Computed values

With r²SCAN, we obtain for Fe3 Mn3 Si2 in No. 160 a mean Bader basin volume (Mn) of 10.9 Å³, a mean Bader basin volume (Fe) of 11.3 Å³ and a mean Bader basin volume (Si) of 14.4 Å³. With r²SCAN, we obtain for Bi1 Cu5 Sc12 in No. 71 a magnetic moment of 0.1 μB/atom. With r²SCAN, we obtain for O4 Se4 Ti1 Y4 in No. 12 an elastic constant (C44) of 42.9 GPa, an elastic constant (C55) of 42.8 GPa, an elastic constant (C66) of 35.2 GPa, an elastic constant (C15) of 5.3 GPa, an elastic constant (C25) of -2.5 GPa and an elastic constant (C35) of 13.6 GPa. With r²SCAN, we obtain for Mo3 Ru1 in No. 223 a nearest neighbours (Mo–Mo) of 2.48 Å and a nearest neighbours (Mo–Ru) of 2.77 Å. With r²SCAN, we obtain for AmCmV2O8 in I-4m2 a mean Bader charge (Am) of 2.23 e, a mean Bader charge (Cm) of 2.23 e, a mean Bader charge (V) of 2.26 e and a mean Bader charge (O) of -1.12 e. Calculations on La1 P1 Pt1 in No. 194 with r²SCAN yield a field gradient Vzz (P) of -5.54 ×10²¹ V/m² and a field gradient's asymmetry (P) of 0.00. With r²SCAN, we obtain for Y2Ir4GaGe3 in P-4m2 a shear modulus of 43.5 GPa, a Young's modulus of 120 GPa, a Poisson ratio of 0.38, a density of 11.6 g/cm³, a hydrostatic bulk modulus of 173 GPa and a universal anisotropy index of 0.32. With r²SCAN, we obtain for Ce1 Ge1 Zn1 in No. 194 a mean Bader basin volume (Ce) of 22.3 Å³, a mean Bader basin volume (Zn) of 18.1 Å³ and a mean Bader basin volume (Ge) of 26.5 Å³. With r²SCAN, we obtain for Cu3 Pd2 Pt2 in No. 12 a states at Fermi level with spin-orbit coupling of 0.87 per eV per atom. With r²SCAN, we obtain for Au1 Ge4 Na3 in No. 59 a states at Fermi level with spin-orbit coupling of 0.05 per eV per atom. With HSE06, we obtain for BaAgCmTe3 in Cmcm a calculated least direct gap of 1.70 eV and a calculated band gap with spin-orbit coupling of 1.16 eV. Calculations on cubic double perovskite strontium chromium rhenium oxide with r2SCAN+U yield a magnetisation of 0.098 T and a spin polarisation at Fermi level of -100 %. Measurements on Sr2CrReO6 (Fm-3m) find a saturation moment per atom of 0.129 μB (film, magnetometry).